ordered In0.5Ga0.5As (P3m1) was studied in DFT-PBE, where its V/N equals 26.7 A^3/atom.
ordered Sn1.5GeSi0.5N4 (Pm) (uniaxial strain ε = +0.75% along [100]) was studied in SevenNet-l3i5 (machine-learned potential), where its V/N equals 14.4 A^3/atom.
NiCo5Ti4 (P4/mmm) was studied in DFT-PBE, where its V/N equals 12.7 A^3/atom.
Within rev-vdW-DF2, PbSi3C3Sn (P3m1) (biaxial ε∥ = -0.8%, (0001) plane) is found to have a V/N of 15.0 A^3/atom.
Experimentally, SrTiO3 (Pm-3m) has a volume of 11.91 Å³/atom (diffraction). cubic SrTiO3 (Pm-3m) was studied in DFT-PBE, where its V/N equals 12.2 A^3/atom.
NbSSe (P-6m2) (ordered P-6m2 structure with 5% unlike-atom pairs) was studied in GFN1-xTB (tight binding), where its V/N equals 16.5 A^3/atom.
MnCo3La2Si4 (P-4m2) was studied in DFT-PBE, where its V/N equals 16.3 A^3/atom.
In experiments on unstrained PbZrO3 (Pbam), the volume is 14.27 Å³/atom (100 K, diffraction). PbZrO3 (lead zirconium oxide) (P4mm) (biaxial ε∥ = +0.75%, (001) plane) was studied in DFT (LDA), where its V/N equals 14.1 A^3/atom.
Within DFT (LDA), Si7C6Ge (R3m) is found to have a V/N of 11.7 A^3/atom.
Within PBE+D3(BJ), Bi5AsSe3Te3 (P3m1) (+2% biaxial strain in the (0001) plane) is found to have a V/N of 30.2 A^3/atom.
Within PET-OMat-S (machine-learned potential), LiAuTe (Cmcm) (remark: doubtful) is found to have a V/N of 24.7 A^3/atom.
In the lab, unstrained Li2SO4 (P21/c) shows a volume of 11.70 Å³/atom (diffraction). Within DFT-PBE, beta-Li2SO4 (P21/c) (-1% uniaxial strain along [010]) is found to have a V/N of 12.1 A^3/atom.
In the lab, unstrained HgSe (F-43m) shows a volume of 28.15 Å³/atom (diffraction). zinc-blende HgSe (F-43m) (+2.4% biaxial strain in the (001) plane) was studied in DFT-PBEsol, where its V/N equals 29.3 A^3/atom.
Cd5SeTe4 (R3m) (-1.6% biaxial strain in the (0001) plane) was studied in DFT-PBEsol, where its V/N equals 32.4 A^3/atom.
Experimentally, Ti (Im-3m) has a volume of 17.68 Å³/atom (298 K, diffraction). Within DFT-r2SCAN, Ti (titanium) (Im-3m) is found to have a V/N of 17.9 A^3/atom.
Within DFT-PBE, chromium aluminium carbide MAX phase is found to have a V/N of 11.1 A^3/atom.